{"formula": "delta-NaAsSe2", "xc": "r2SCAN+rVV10", "lattice parameter a [angstrom]": 5.810, "unit-cell edge length b [angstrom]": 24.042, "c [angstrom]": 11.817, "experiment": "a = 5.83, b = 24.27, c = 11.82 Å (diffraction, on the paper's own axes)"}
{"formula": "orthorhombic InBa2SbSe5", "sg": "#36", "xc": "revPBE+D3", "lattice parameter a [angstrom]": 4.277, "unit-cell edge length b [angstrom]": 18.838, "c [angstrom]": 13.032, "experiment": "a = 4.305, b = 18.968, c = 13.034 Å (153 K, diffraction, on the paper's own axes)"}
{"formula": "tetragonal Ta5Ge3", "sg": "#140", "xc": "HSE06", "lattice parameter a [angstrom]": 6.643, "c [angstrom]": 11.861, "experiment": "a = 6.6, c = 12.01 Å (α, tetragonal)"}
{"formula": "cubic EuF2", "sg": "#225", "xc": "revPBE+D3", "lattice parameter a [angstrom]": 5.884, "experiment": "a = 5.796 Å (fluorite type)"}
{"formula": "defect chalcopyrite Ga2ZnSe4", "xc": "r²SCAN", "lattice parameter a [angstrom]": 5.565, "experiment": "a = 5.496, c = 10.99 Å (defect chalcopyrite, 298 K, structure assignment uncertain)"}
{"formula": "LiGaSe2", "sg": "Pna21", "xc": "SCAN", "lattice parameter a [angstrom]": 6.867, "unit-cell edge length b [angstrom]": 8.242, "c [angstrom]": 6.586, "experiment": "a = 6.832, b = 8.237, c = 6.535 Å (diffraction, on the paper's own axes)"}
{"formula": "CsCeCdSe3", "sg": "Cmcm", "xc": "PBE", "lattice parameter a [angstrom]": 4.447, "unit-cell edge length b [angstrom]": 16.303, "c [angstrom]": 11.537, "experiment": "a = 4.388, b = 15.758, c = 11.424 Å (153 K, diffraction, on the paper's own axes)"}
{"formula": "fluorite CdF2", "xc": "rev-vdW-DF2", "lattice parameter a [angstrom]": 5.425, "experiment": "a = 5.411 Å (fluorite)"}
{"formula": "SrHfO3", "sg": "Pnma", "xc": "optB88-vdW", "lattice parameter a [angstrom]": 5.821, "unit-cell edge length b [angstrom]": 8.192, "c [angstrom]": 5.785, "experiment": "a = 5.765, b = 8.134, c = 5.752 Å (powder, neutron diffraction, on the paper's own axes)"}
{"formula": "monoclinic SbTeI", "sg": "#12", "xc": "vdW-DF-cx", "lattice parameter a [angstrom]": 13.669, "unit-cell edge length b [angstrom]": 4.211, "c [angstrom]": 9.143, "crystallographic angle β [degrees]": 128.49, "experiment": "a = 13.698, b = 4.229, c = 9.191 Å (monoclinic, single crystal, single-crystal XRD, on the paper's own axes)"}
{"formula": "orthorhombic CdSmCsSe3", "sg": "#63", "xc": "HSE06+D3", "lattice parameter a [angstrom]": 4.251, "unit-cell edge length b [angstrom]": 15.502, "c [angstrom]": 11.097, "experiment": "a = 4.3, b = 15.779, c = 11.201 Å (153 K, diffraction, on the paper's own axes)"}
{"formula": "Pb4V2O4(Se2O5)(SeO3)4", "sg": "Fdd2", "xc": "revTPSS", "lattice parameter a [angstrom]": 12.265, "unit-cell edge length b [angstrom]": 25.292, "c [angstrom]": 13.228, "experiment": "a = 12.215, b = 25.029, c = 13.015 Å (296 K, diffraction, on the paper's own axes)"}
{"formula": "CrB", "sg": "Cmcm", "xc": "BLYP", "lattice parameter a [angstrom]": 2.970, "unit-cell edge length b [angstrom]": 7.915, "c [angstrom]": 2.934, "experiment": "a = 2.967, b = 7.853, c = 2.927 Å (polycrystal, X-ray diffraction, on the paper's own axes)"}
{"formula": "cubic PbF2", "xc": "r2SCAN-L", "lattice parameter a [angstrom]": 5.939, "experiment": "a = 5.942 Å (CaF2 type, powder, 310 K, X-ray diffraction)"}
{"formula": "alamosite (PbSiO3)", "xc": "r²SCAN", "lattice parameter a [angstrom]": 11.235, "unit-cell edge length b [angstrom]": 7.052, "c [angstrom]": 13.020, "crystallographic angle β [degrees]": 119.77, "experiment": "a = 11.195, b = 7.037 Å (single crystal, single-crystal X-ray diffraction, on the paper's own axes)"}
{"formula": "calcite-type FeBO3", "xc": "r²SCAN", "lattice parameter a [angstrom]": 4.622, "c [angstrom]": 14.481, "experiment": "a = 4.626, c = 14.493 Å (rhombohedral calcite structure, single crystal)"}
{"formula": "Bi2WO6", "sg": "Pca21", "xc": "vdW-DF2", "lattice parameter a [angstrom]": 5.689, "unit-cell edge length b [angstrom]": 17.013, "c [angstrom]": 5.732, "experiment": "a = 5.437, b = 16.43, c = 5.458 Å (diffraction, on the paper's own axes)"}
{"formula": "hexagonal La5Ge3", "sg": "#193", "xc": "PBEsol", "lattice parameter a [angstrom]": 8.930, "c [angstrom]": 6.749, "experiment": "a = 8.946, c = 6.893 Å (polycrystal, powder X-ray diffraction)"}
{"formula": "orthorhombic GaGd4SbS9", "sg": "#41", "xc": "PBE", "lattice parameter a [angstrom]": 13.648, "unit-cell edge length b [angstrom]": 14.007, "c [angstrom]": 14.331, "experiment": "a = 13.573, b = 13.896, c = 14.098 Å (293 K, diffraction, on the paper's own axes)"}
{"formula": "KB6", "sg": "Pm-3m", "xc": "PBE", "lattice parameter a [angstrom]": 4.223, "experiment": "a = 4.232 Å"}
{"formula": "zinc-blende GaAs", "sg": "#216", "xc": "r2SCAN+D4", "lattice parameter a [angstrom]": 5.643, "experiment": "a = 5.65 Å (300 K)"}
{"formula": "orthorhombic IrSe2", "sg": "#62", "xc": "HSE06+D3", "lattice parameter a [angstrom]": 20.646, "unit-cell edge length b [angstrom]": 3.714, "c [angstrom]": 5.865, "experiment": "a = 20.94, b = 3.74, c = 5.93 Å (diffraction, on the paper's own axes)"}
{"formula": "rhombohedral K2CaC2O6", "sg": "#166", "xc": "optB86b-vdW", "lattice parameter a [angstrom]": 5.398, "c [angstrom]": 17.803, "experiment": "a = 5.38, c = 18.12 Å (X-ray diffraction)"}
{"formula": "ZrSe3", "sg": "P21/m", "xc": "HSE06+D3", "lattice parameter a [angstrom]": 5.297, "unit-cell edge length b [angstrom]": 3.705, "c [angstrom]": 9.223, "crystallographic angle β [degrees]": 97.46, "experiment": "a = 5.415, b = 3.753 Å (monoclinic quasi-1D ZrSe3, 300 K, powder XRD, on the paper's own axes)"}
{"formula": "monoclinic SmNaP2S6", "sg": "#14", "xc": "MS2", "lattice parameter a [angstrom]": 11.812, "unit-cell edge length b [angstrom]": 7.329, "c [angstrom]": 11.111, "crystallographic angle β [degrees]": 112.60}
{"formula": "C40 CrSi2", "xc": "AM05", "lattice parameter a [angstrom]": 4.358, "c [angstrom]": 6.305, "experiment": "a = 4.428, c = 6.369 Å (hexagonal CrSi2 type, 300 K)"}
{"formula": "triclinic NbBr5", "sg": "#2", "xc": "revPBE+D3", "lattice parameter a [angstrom]": 6.428, "unit-cell edge length b [angstrom]": 7.029, "c [angstrom]": 9.569, "lattice angle α [degrees]": 108.98, "crystallographic angle β [degrees]": 90.86, "angle between the a and b axes [degrees]": 116.07}
{"formula": "3R-AlCuO2", "xc": "HSE06+D3", "lattice parameter a [angstrom]": 2.821, "c [angstrom]": 16.849, "experiment": "a = 2.86, c = 16.94 Å (3-layer polytype, powder)"}
{"formula": "orthorhombic RhGe", "xc": "RPBE", "lattice parameter a [angstrom]": 5.746, "unit-cell edge length b [angstrom]": 3.363, "c [angstrom]": 6.531, "experiment": "a = 5.704, b = 3.215, c = 6.504 Å (orthorhombic MnP-type, Pnma setting, single crystal X-ray diffraction, on the paper's own axes)"}
{"formula": "D024 HfPd3", "sg": "P63/mmc", "xc": "optB86b-vdW", "lattice parameter a [angstrom]": 5.618, "c [angstrom]": 9.217, "experiment": "a = 5.595, c = 9.192 Å (DO24)"}
{"formula": "orthorhombic VCsO3", "sg": "#57", "xc": "HSE06+D3", "lattice parameter a [angstrom]": 5.381, "unit-cell edge length b [angstrom]": 12.042, "c [angstrom]": 5.740, "experiment": "a = 5.393, b = 12.249, c = 5.786 Å (diffraction, on the paper's own axes)"}
{"formula": "Bi2Ge3O9", "sg": "P63/m", "xc": "optB88-vdW", "lattice parameter a [angstrom]": 7.009, "c [angstrom]": 10.003, "experiment": "a = 7.006, c = 9.786 Å (diffraction)"}